DFT results

Co<sub>2</sub>Pd<sub>3</sub>Fe (Pmm2), -0.5% uniaxial deformation along [001]
functional: GGA-PBEsol
remark: doubtful
longest Co bond length in the first coordination shell: 2.875 Å

CsRbNbCl<sub>4</sub>Br<sub>2</sub> (I-4m2)
functional: r²SCAN
length of lattice vector a: 7.369 Å
length of lattice vector c: 10.37 Å
ρ<sub>calc</sub>: 3.616 g cm⁻³
mean distance to the closest neighbouring atom: 2.734 Å
minimum distance from Cs to its nearest neighbors: 3.680 Å
longest Cs bond length in the first coordination shell: 3.685 Å

C<sub>2</sub>As<sub>2</sub>F<sub>12</sub>N<sub>2</sub>Te<sub>4</sub> (P2<sub>1</sub>/c)
functional: r²SCAN+D3(BJ)
lowest optical-branch frequency at the BZ center (negative for an imaginary mode): 19.18 cm-1

Cl (Pbca), pressure: 4 GPa
functional: HSE12s
calculated band gap: 3.73 eV

D022 VPt3 (I4/mmm), spins ferromagnetic
functional: WC
remark: doubtful: it includes the strain energy of another functional's geometry
E<sub>f</sub>: -0.46 eV/atom
observed: VPt3 (I4/mmm): formation enthalpy = -110 kJ/mol (direct synthesis calorimetry at 1473 K)

Nb<sub>4</sub>Mo<sub>3</sub>Ni<sub>2</sub> (P-3m1)
functional: GGA-PBEsol
volume: 15.3 Å3/atom

Ge<sub>9</sub>Si<sub>2</sub>C (P3m1)
functional: MACE-MPA-0 (machine-learned potential)
E<sub>f</sub>: 0.21 eV/atom

Nb<sub>2</sub>MnPd<sub>9</sub> (P4/mmm)
functional: LDA
density of states N(E) averaged over approximately E<sub>F</sub> ± 0.4 eV: 0.660 states/eV per atom
DOS spin polarization near E<sub>F</sub>: 1.95 %
largest local magnetic moment (spin contribution): 3.984 Bohr magnetons

Ru<sub>3</sub>PtAl<sub>4</sub> (R-3m), under biaxial strain of +1.5% in the (0001) plane, other dimensions fixed
functional: GGA-PBEsol
remark: doubtful: the average over energy may be far from the value at the Fermi level itself, and can even change the other way
density of states N(E) averaged over approximately E<sub>F</sub> ± 0.2 eV: 0.415 states/eV per atom

hexagonal SrNiO<sub>3</sub>, pressure: 6 GPa
functional: r²SCAN
calculated band gap: 1.57 eV

CaZn (Pm-3m)
functional: vdW-DF-cx
calculated band gap: 0.00 eV

Cd<sub>3</sub>MnS<sub>3</sub>Se (Amm2)
functional: r²SCAN
CBM effective mass: 0.14 mₑ

Cu<sub>5</sub>Co<sub>6</sub>Ga (Cmmm)
functional: GGA-PBEsol
density of states N(E) averaged over approximately E<sub>F</sub> ± 0.4 eV: 1.128 states/eV per atom
DOS spin polarization near E<sub>F</sub>: -70.96 %
Hill-averaged shear modulus G<sub>H</sub>: 66.14 GPa
E<sub>VRH</sub>: 178.0 GPa
largest local magnetic moment (spin contribution): 1.569 Bohr magnetons
ν<sub>H</sub>: 0.346

Si (C2/m), biaxial ε<sub>∥</sub> = +1.2%, (010) plane
functional: rMS-RPBEl
reciprocal of the direction-averaged inverse hole effective mass: 0.283 mₑ
observed: unstrained Si (phase not stated): hole mass = 0.16 m_e (smallest effective mass)

Ag<sub>6</sub>ZnGa (P-6m2), pressure: 3 GPa
functional: r²SCAN
length of lattice vector a: 5.684 Å
length of lattice vector c: 4.643 Å
ρ<sub>calc</sub>: 9.999 g cm⁻³
mean distance to the closest neighbouring atom: 2.818 Å
minimum distance from Zn to its nearest neighbors: 2.832 Å
longest Zn bond length in the first coordination shell: 2.842 Å

ScBi2Te4 (R-3m)
functional: LDA
remark: doubtful: it includes the strain energy of another functional's geometry
E<sub>f</sub>: -0.46 eV/atom